crystal & space group & theory & average volume per atom [Å³ per atom] & expt. \\
\hline
orthorhombic MgNi5P2 & No. 71 & DFT (r2SCAN) & 12.1 & - \\
monoclinic Y5CS5 & No. 12 & DFT (r2SCAN) & 22.1 & - \\
tetragonal Zr3Mo2 & No. 139 & PET-MAD-S 1.6 (machine-learned potential) & 19.9 & - \\
triclinic Sb2S3 & No. 2 & rVV10 & 28.6 & Sb2S3 (Pnma): volume = 24.41 Å³/atom (diffraction) \\
rhombohedral Cr2Rh2C & No. 166 & MACE-MPA-0 (machine-learned potential) & 11.6 & - \\
rhombohedral Ca2AuO2Br & No. 166 & MACE-MPA-0 (machine-learned potential) & 20.4 & - \\
Hf2Zr2TiN5 & I4mm & DFT-PBEsol & 11.2 & - \\
rhombohedral KErTe2 & No. 166 & PET-OMat-S (machine-learned potential) & 35.6 & volume = 34.06 Å³/atom (diffraction) \\
trigonal NbCrW2Os12 & No. 156 & DFT-PBEsol & 14.2 & - \\
Cs2CdPb & Cmcm & DFT-PBEsol & 45.4 & - \\
rhombohedral NaLiMn2Cl6 & No. 146 & SevenNet-0 (machine-learned potential) & 22.6 & - \\
orthorhombic PuZnPd & No. 74 & DFT-PBEsol & 17.9 & - \\